DFT results

Q: What does r2SCAN+rVV10 give for a (0001)-oriented surface of ikunolite (Bi4S3) in R-3m?
A: The surface energy is 0.19 J/m².

Q: What does BEEF-vdW give for tetragonal Cu3BS4 in I-42m (compare: mixture)?
A: The formation energy in BEEF-vdW is -0.297 eV per atom, the spread of the formation energy over BEEF-vdW's ensemble is 0.096 eV per atom, the spread of the energy above the mixture of its competing phases is 4 meV per atom and the share of the ensemble in which it lies below the mixture of its competing phases is 100 %.

Q: What does r2SCAN+rVV10 give for chalcopyrite silver indium telluride?
A: The formation energy is -0.33 eV per atom.
Experimentally, it has a formation enthalpy of -115.1 kJ/mol (powder, 298 K, solid-state EMF at 420-489 K).

Task: estimate the the RPA on formation and cohesion (on r2SCAN's orbitals) result for hexagonal Hf3GeC2 in P63/mmc.
Answer: cohesive energy by the RPA 7.13 eV per atom and formation energy by the RPA -0.95 eV per atom

Task: estimate the PBEsol+DMFT at 600 K with a fixed double counting result for orthorhombic TiMn2B4 in Immm.
Answer: magnetic ions' share of the states at the poorer edge of the gap by DMFT, taken as 0 if there is no gap or a wide band sets it 0.00 % and mean lasting moment of the Mn atoms by DMFT 1.67 μB

Task: estimate the r2SCAN+rVV10 result for a hexagonal Hf2Fe3Si(10-12) slab in P63/mmc.
Answer: surface energy 2.93 J/m²

Task: estimate the HSE06 result for zinc-blende cadmium(II) sulfide in F-43m.
Answer: calculated band gap 2.14 eV
When it is measured, the band gap is 2.4 eV (sphalerite).

Task: estimate the r2SCAN result for an orthorhombic CaNbO3(100) slab.
Answer: work function 2.91 eV

Task: estimate the r2SCANh result for monoclinic lanthanum cobalt oxide (LaCoO3) in C2/c.
Answer: calculated least direct gap 1.93 eV, density 7.19 g/cm³ and energy above competing phases -34 meV/atom
Measurements on LaCoO3 (R-3c) find a band gap of 0.3 eV and a density of 7280 kg/m³, or 7.28 g/cm³ (298 K, from lattice constants).

Q: What does r2SCAN give for MoAlB MAB phase?
A: The density is 6.41 g/cm³, the energy above competing phases is -44 meV/atom, the cohesive energy is 5.62 eV/atom and the states at Fermi level is 0.22 per eV per atom.
As measured, MoAlB (Cmcm) has a density of 6.373 g/cm³.

Q: What does r2SCAN give for a tetragonal HfMoN2(110) slab in P4/mmm?
A: The surface energy is 1.40 J/m².

Task: estimate the r2SCAN result for SrSeO4 in I41/a.
Answer: density 4.59 g/cm³, energy above competing phases 9 meV/atom and cohesive energy 4.46 eV/atom
In experiments on SrSeO4 (monoclinic, P21/c), the density is 4.23 g/cm³.

Task: estimate the r2SCAN+U result for monoclinic Fe2O(BO3) in P21/c.
Answer: largest atomic moment 3.95 μB, magnetisation 0.00 T and lead of parallel spins over the best other order -45 meV per magnetic atom

Task: estimate the HSE06 result for Ca5B4SeO14 in P4/mnc.
Answer: calculated band gap 4.30 eV

Q: What does r2SCAN give for monoclinic Ba8Mn8O21 in Pm?
A: The density is 5.99 g/cm³, the energy above competing phases is 0 meV/atom and the cohesive energy is 5.35 eV/atom.

Q: What does the RPA on formation and cohesion (on r2SCAN's orbitals) give for Rh2O3 in R-3c?
A: The cohesive energy by the RPA is 4.54 eV per atom and the formation energy by the RPA is -0.81 eV per atom.
When Rh2O3 (phase not stated) is measured, the formation enthalpy is -383 kJ/mol (298 K).